Calculated properties

* ZrMnCoPt (F-43m): r²SCAN volume 16 Å³ per atom
* RbCrCl3 (I4/mcm): r2SCAN+U ΔHf -1.7 eV per atom
* Mn7SiO16 (P2/c): r2SCAN+U ρ_calc 5.17 g/cm^3, energy above the lowest-energy combination of other phases 47 meV/atom
* cubic K2AgSbCl6: HSE calculated direct gap Eg^dir 3.24 eV
* gamma-MgH2: HSE calculated direct gap Eg^dir 4.88 eV
* CaICl (P-3m1): r²SCAN ΔHf -2.3 eV per atom
* TaNb4Si2B (Ima2), non-spin-polarized: GGA-PBE ρ_calc 8.45 g/cm^3, atomisation energy per atom 7.11 eV per atom, Fermi-level density of states 0.23 per eV per atom
* ZrAgZn (P63/mmc): GGA-PBEsol volume 17 Å³ per atom
* CoAu2Ga6 (Immm): r²SCAN bulk elastic modulus 105 GPa
* chalcopyrite CuBSe2: r2SCAN, on the structure from r2SCAN, of the electrons alone, at long wavelengths refractive index n (r2SCAN) 2.974, r²SCAN-calculated refractive index anisotropy Δn 0.025
* MnZnGe (P4/nmm): r²SCAN ρ_calc 6.86 g/cm^3, atomisation energy per atom 2.93 eV per atom, Fermi-level density of states 0.476 per eV per atom
* cubic KOsO3: r2SCAN+rVV10 ρ_calc 7.87 g/cm^3, atomisation energy per atom 5.10 eV per atom
* SiH3Cl (Cmc21): r2SCAN+D4 lattice energy (E_latt) 31.8 kJ/mol
* Li2BeO2 (Ibam): r²SCAN net spin moment 0.0 μ_B/atom
* K3GdAs2S8 (C2/c): r2SCAN+rVV10 volume 27 Å³ per atom; vs experiment: volume 27.30 Å³/atom (200 K, diffraction)
* CsHfF5 (P4/mmm): r²SCAN occupied Cs p-band center -3.78 eV, energy of the F p band bottom relative to the Cs p band top -1.04 eV
* CeZrTaO6 (Cm): GGA-PBE volume 15 Å³ per atom
* CrWO3F (C2): r2SCAN+U ρ_calc 7.48 g/cm^3, energy above the lowest-energy combination of other phases 72 meV/atom
* Na2H(BH4) (I-42d): r²SCAN bulk elastic modulus 18 GPa
* KVO3 (C2/c): r²SCAN net spin moment 0.0 μ_B/atom
* Ba4SbI5 (Immm): r2SCAN+rVV10 relative mass loss Δm/m0 for the first I removal step 9.7 %
* Sr2MnRuO6 (I4/mmm): r²SCAN maximum on-site magnetic moment 3.09 μ_B, magnetisation μ0M 0.00 T, absolute spin polarisation at the Fermi level 0.0 %, energy change from FM to the most stable non-FM ordering -49 meV per magnetic atom
* ScCrO3 (R3c): r2SCAN+U net spin moment 0.0 μ_B/atom
* KAuS2 (C2/m): HSEsol volume 27 Å³ per atom
* PbFCl-type EuOCl (P4/nmm): r2SCANh ΔHf -2.9 eV per atom; vs experiment: formation enthalpy -3.121 eV/atom (solution calorimetry in 1.000 N HCl)
* ordered Np2Se3.5S1.5 (Pm): r2SCAN+rVV10 net spin moment 1.0 μ_B/atom
* V3O5 (Cmcm): GGA-PBE volume 11 Å³ per atom; vs experiment: V3O5 (C2/c): volume 10.17 Å³/atom (diffraction)
* ScAg2In (Fm-3m): r²SCAN bulk elastic modulus 96 GPa
* CoFe2CrO6 (R3): r2SCAN+U calculated VBM–CBM gap 2.0 eV
* CePt4Al4 (I4/mmm), compare: elements: GGA-PBE DFT-PBE energy gap Eg 0.00 eV
* Cs2FeSbSe4 (P-1): r2SCAN+rVV10 ΔHf -0.9 eV per atom
* KCr3As3 (P21/m): r2SCAN+rVV10 ρ_calc 4.58 g/cm^3, energy above the lowest-energy combination of other phases 122 meV/atom, atomisation energy per atom 3.34 eV per atom, Fermi-level density of states 0.31 per eV per atom